| compound | symmetry | case | theory | remark | result | expt. |
|---|---|---|---|---|---|---|
| monoclinic AuBiTe2O8 | No. 3 | - | DFT-LDA | - | calculated E_gap 0.85 eV | - |
| tetragonal Nb2O5 | No. 139 | - | WC | doubtful: it includes the strain energy of another functional's geometry | heat of formation -2.60 eV/atom | Nb2O5 (phase not stated): formation enthalpy -454 kcal/mol (298 K) |
| tetragonal Nb3Cr3C4 | No. 99 | at 2.5 GPa | r2SCAN meta-GGA | - | magnetic moment per atom 0.81 μB/atom | - |
| orthorhombic TaRuRhCo | No. 47 | at 7.5 GPa | PET-OMat-S (machine-learned potential) | - | cell volume per atom 13.5 Å³ per atom | - |
| tetragonal PtZnSeTe | No. 123 | - | r2SCAN meta-GGA | - | ρ 9.530 g/cm3; mean nearest-neighbor separation 2.728 Å; unit-cell edge length a 3.862 Å; lattice constant c 5.456 Å; average nearest-neighbor distance at the 6-coordinate Zn site 2.730 Å | - |
| PbF2 | Fm-3m | -1.5% biaxial strain in the (111) plane | DFT (PBEsol) | - | calculated smallest direct gap 4.453 eV | unstrained PbF2 (Fm-3m): band gap 5.84 eV (298 K, reflectance) |
| monoclinic ordered CdSnS1.5Se0.5 | No. 8 | - | DFT (PBEsol) | - | heat of formation -0.48 eV/atom | - |
| tetragonal BiOBr | P4/nmm | -0.75% uniaxial strain along [100] | MACE-MPA-0+D3(BJ) (machine-learned potential) | without LO-TO splitting | highest Γ-point phonon frequency 475 cm^-1 | - |
| tetragonal ZrO2 | No. 137 | under biaxial strain of +3.6% in the (001) plane | DFT (PBE) | - | calculated E_gap 3.34 eV | unstrained ZrO2 (tetragonal, P42/nmc): band gap 5.8 eV |
| monoclinic ordered Sn0.5Ge0.5Se0.25Te0.75 | No. 8 | -1% uniaxial strain parallel to [001] | DFT (PBE) | - | E(ε) − E(0) 0.315 meV/atom; σ (uniaxial, tension positive) -0.304 GPa | - |
| monoclinic PtNi3GeSi3 | No. 6 | under biaxial strain of +1% in the (001) plane | DFT (PBEsol) | - | unit-cell edge length a 5.286 Å; unit-cell edge length b 3.486 Å; lattice constant c 5.669 Å; ρ 8.392 g/cm3; mean nearest-neighbor separation 2.309 Å; shortest bond length from Pt to its first coordination sphere 2.373 Å | - |
| Zr3Ge3N8 | R3 | +2.4% biaxial strain in the (0001) plane | SevenNet-l3i5 (machine-learned potential) | doubtful: it relaxed to a cell whose proportions differ from the given one's by over 8% | E(ε) − E(0) 9.822 meV/atom; mean in-plane stress σ∥ (positive = tensile) 4.549 GPa | - |